HSE06 run on hexagonal Zn2CuCa2P3(11-20) (P6_3/mmc, hexagonal), Zn2CuCa2P3 termination above Zn2CuCa2P3, from the bulk band edges finished: ionization potential (IP) = 3.77 eV
HSE06 run on tetragonal V2Ni2SrO8(110) (I4_1cd, tetragonal), a half-occupied layer of O termination above O (out of NiV2O4), NiV2O3 (out of NiV2O4), a half-occupied layer of O, O, Sr2Ni2O2, O and 2 O, from the bulk band edges finished: ionization potential (IP) = 9.23 eV
HSE06 run on monoclinic ZnGeN2(100) (P2_1/c, monoclinic), Zn termination above N, from the bulk band edges finished: ionization potential (IP) = 6.09 eV
r2SCAN run on monoclinic GdP5(100) (P2_1/m, monoclinic), a half-occupied layer of Gd termination above 3 P, 2 P, 2 P, 3 P, 2 Gd and 3 P, from the bulk band edges finished: ionization potential (IP) = 4.29 eV
r2SCAN run on β-LaS2(100), S termination above LaS, from the bulk band edges finished: ionization potential (IP) = 5.31 eV
HSE06 run on KSb2Se4 (P-1), (001) surface, ending in Sb over Se, from the bulk band edges finished: ionization potential (IP) = 4.93 eV
r2SCAN+rVV10 run on tetragonal GaInCuAgTe4(101) (I-4, tetragonal), Te termination above In, from the bulk band edges finished: ionization potential (IP) = 4.96 eV
r2SCAN+rVV10 run on Zn3Te2Se (Cc), (101) surface, ending in Zn over ZnTe2Se, from the bulk band edges finished: ionization potential (IP) = 5.50 eV
r2SCAN run on cubic Cr5AlSe8(111) (F-43m, cubic), Cr termination above Al, from the bulk band edges finished: ionization potential (IP) = 3.99 eV
HSE06 run on tetragonal GaRh2Nb2Sb(001) (I-42d, tetragonal), a half-occupied layer of Rh termination above Nb2GaSb, from the bulk band edges finished: ionization potential (IP) = 4.50 eV
HSE06 run on monoclinic C12H8CoN2O6(001) (C2/c, monoclinic), 3 O termination above C, from the bulk band edges finished: ionization potential (IP) = 7.88 eV
r2SCAN+U run on monoclinic MnCoNd2O6(10-1) (P2_1/c, monoclinic), O termination above O, O and Nd2CoMn, from the bulk band edges (remark: 4f levels left out) finished: ionization potential (IP) = 5.68 eV
r2SCAN+rVV10 run on cubic Hg3Te2Br2(100) (I2_13, cubic), a half-occupied layer of Br termination above a half-occupied layer of Hg, a half-occupied layer of Br and Hg, from the bulk band edges finished: ionization potential (IP) = 6.68 eV
r2SCAN run on triclinic Ca4GeN4(001) (P-1, triclinic), Ca termination above CaN, from the bulk band edges finished: ionization potential (IP) = 2.52 eV
HSE06 run on orthorhombic CaBa2F6(110) (Immm, orthorhombic), F termination above 2 F, from the bulk band edges finished: ionization potential (IP) = 8.78 eV
HSE06 run on monoclinic MgH6S4O16(001) (P2_1/c, monoclinic), O termination above H (out of HO2), 2 O (out of HO2), H (out of HO), O, a half-occupied layer of S, O (out of HO), O, H (out of HO2), 2 O (out of HO2) and Mg, from the bulk band edges finished: ionization potential (IP) = 10.15 eV
r2SCAN+U run on Mg2NiTa2O8 (C2/c), (100) surface, ending in Mg over O, from the bulk band edges finished: ionization potential (IP) = 5.86 eV
r2SCAN run on beta-MgMoO4 (C2/m), (110) surface, ending in O over O and Mg, from the bulk band edges finished: ionization potential (IP) = 7.26 eV
HSE06 run on monoclinic Rb3NpO4(OH)2·H2O(001) (P2_1/c, monoclinic), Rb termination above O, from the bulk band edges finished: ionization potential (IP) = 5.85 eV
r2SCAN run on Ag2Al2TeS3 (C2), (20-1) surface, ending in S over Al, from the bulk band edges finished: ionization potential (IP) = 6.13 eV
HSE06 run on orthorhombic RhPdAgO4(110) (Imma, orthorhombic), 2 O termination above PdRh, from the bulk band edges finished: ionization potential (IP) = 6.31 eV
HSE06 run on tetragonal Au2BaSe2(103) (I4_1/amd, tetragonal), a half-occupied layer of Au termination above Se, from the bulk band edges finished: ionization potential (IP) = 5.25 eV
HSE06 run on hexagonal CuDy3GeS7(10-10) (P6_3, hexagonal), S termination above S and Dy, from the bulk band edges (remark: 4f levels left out) finished: ionization potential (IP) = 6.29 eV
HSE06 run on CaTa2O6 (Pnma), (010) surface, ending in half a plane of CaO2 over O, from the bulk band edges finished: ionization potential (IP) = 7.94 eV
r2SCAN+rVV10 run on CdBeTe2 (Pmc21), (010) surface, ending in Cd over Te, from the bulk band edges finished: ionization potential (IP) = 5.12 eV
HSE06 run on orthorhombic GaNaK2P2(011) (Ibam, orthorhombic), P termination above K, from the bulk band edges finished: ionization potential (IP) = 4.18 eV
HSE06 run on trigonal ZnS(10-10) (P3m1, trigonal), Zn2S2 (out of Zn3S3) termination above Zn3S3, from the bulk band edges finished: ionization potential (IP) = 6.81 eV; vs observed: ZnS (phase not stated): ionisation energy 7.5 eV
r2SCAN run on tetragonal Sn2ZnBeAs4(001) (I-4, tetragonal), a half-occupied layer of As termination above ZnSn, from the bulk band edges finished: ionization potential (IP) = 5.06 eV
r2SCAN run on triclinic Zn2Ba2B6O13(001) (P-1, triclinic), Zn termination above 2 O, from the bulk band edges finished: ionization potential (IP) = 6.30 eV
HSE06 run on monoclinic Sm2SCl4(110) (C2/c, monoclinic), Cl termination above SmCl2, from the bulk band edges (remark: 4f levels left out) finished: ionization potential (IP) = 7.09 eV
r2SCAN run on PbFCl-type NdSeF(101), Se termination above F, from the bulk band edges (remark: 4f levels left out) finished: ionization potential (IP) = 5.89 eV
HSE06 run on cubic SnSrO3(100), SnO2 termination above SrO, from the bulk band edges finished: ionization potential (IP) = 6.04 eV; vs observed: SnSrO3 (Pnma): ionisation energy 8.024 eV (film, 11 nm, in situ UPS)